Computed values

Crystal	Space group	Functional	Volume [Å³ per atom]	observed
monoclinic C28H10F8S4	P2_1/c	rVV10	11	volume = 11.56 Å³/atom (153 K, diffraction)